With HSE06 hybrid DFT, we obtain for GaAs (gallium arsenide) [#156] a calculated widest gap near the Fermi level of 1.099 eV and a calculated gap between filled and empty levels of 1.099 eV. Measurements on GaAs (phase not stated) find a band gap of 1.43 eV (E0 gap).

Calculations on neutral antisite Si on the As sublattice in chalcopyrite magnesium silicon arsenide [#122] (32-atom supercell) with r2SCAN meta-GGA yield a calculated widest gap near the Fermi level of 0.774 eV and a calculated gap between filled and empty levels of 0.446 eV. Experimentally, undoped MgSiAs2 (I-42d) has a band gap of 1.83 eV.

Calculations on C substituting for N in H4NF [P63mc] (1 in 6) with DFT-LDA yield a calculated widest gap near the Fermi level of 3.407 eV and a calculated gap between filled and empty levels of 1.221 eV.

With HSE06@PBE, we obtain for Ga₃AlP₂As₂ [#160] a calculated widest gap near the Fermi level of 1.959 eV and a calculated gap between filled and empty levels of 1.959 eV.

With PBE+D3(BJ), we obtain for substitutional Bi on the Si site (site 1 of 2) in ordered Ge₀.₅Si₂.₅N₄ [#82] (sublattice concentration 1/10) a calculated widest gap near the Fermi level of 1.400 eV and a calculated gap between filled and empty levels of 0.000 eV.

With GGA-PBEsol, we obtain for the strontium hafnium tin oxide Sr₂HfSnO₆ [#87] a calculated widest gap near the Fermi level of 4.149 eV and a calculated gap between filled and empty levels of 4.149 eV.

With HSE06 hybrid DFT, we obtain for Pd substituting for Ni in K2NiAs2 [C2/c] (1 in 6) a calculated widest gap near the Fermi level of 1.435 eV and a calculated gap between filled and empty levels of 1.435 eV.

Calculations on a neutral N vacancy in GaN [P63mc] (under +4.5% of biaxial strain in the (0001) plane, 36-atom cell) with GGA-PBE yield a calculated widest gap near the Fermi level of 1.753 eV and a calculated gap between filled and empty levels of 0.000 eV. Experimentally, undoped GaN (wurtzite, P63mc) has a band gap of 3.5 eV (300 K).